[DFT-LDA] AuHS in Aem2, sheet, 2 layers: calculated band gap = 1.95 eV
[HSE06 hybrid DFT] orthorhombic Zr₂ZnN (100) surface in Cmcm, film 6.5 angstroms in thickness: calculated band gap = 0.00 eV
[rVV10] AlGaSe2 in Cm (remark: doubtful: it relaxed to a cell whose proportions differ from the given one's by over 8%): calculated band gap = 0.87 eV
[HSE06 hybrid DFT] SrPt2GaAl in I-4m2, (100) surface, 10.5 Å film: calculated band gap = 0.00 eV
[r2SCAN meta-GGA] monoclinic TaPt₃Ni (001) surface in C2/c, film 6.7 angstroms in thickness: calculated band gap = 0.00 eV
[DFT-LDA] CoTeBr in Pmmn, sheet, 1 layer: calculated band gap = 0.00 eV
[HSE06 hybrid DFT] ZrOs3B2 in P6/mmm: calculated band gap = 0.00 eV
[HSE06 hybrid DFT] Nb₄V₂C₃, (10-10)-oriented film, t_film ≈ 9 Å, surface ∥ parent {11-20}_hex: calculated band gap = 0.00 eV
[HISS] tetragonal V₃CoNi₂ (101) surface in P4/mmm, film 9.8 angstroms in thickness: calculated band gap = 0.00 eV
[HSE06 hybrid DFT] orthorhombic Nb₈Fe (010) surface in Fmmm, film 4.8 angstroms in thickness: calculated band gap = 0.00 eV
[HISS+SOC] YTaN2O in Pnma, (100) surface, 8.5 Å film: calculated band gap = 3.11 eV; vs experimental value: bulk YTaN2O (alloy, Pnma): band gap 2.1 eV (diffuse reflectance)
[HISS] tetragonal NpPd₂Ge₂ (100) surface in I4/mmm, film 8.2 angstroms in thickness: calculated band gap = 0.00 eV
[r2SCAN meta-GGA] MgB₂ (magnesium diboride), (10-11)-oriented film, thickness ~11 Å, Au replacing the outermost Mg atoms: calculated band gap = 0.00 eV
[HSEsol+SOC] hexagonal MoRuGe (11-20) surface in P-6m2, film 10.5 angstroms in thickness: calculated band gap = 0.00 eV
[DFT (PBEsol)] YRh4Ge2 in P42/mnm, (001) surface, 3.8 Å film: calculated band gap = 0.00 eV
[HISS] tetragonal Zr₅TaZn₄ (110) surface in P4/mmm, film 7.1 angstroms in thickness: calculated band gap = 0.00 eV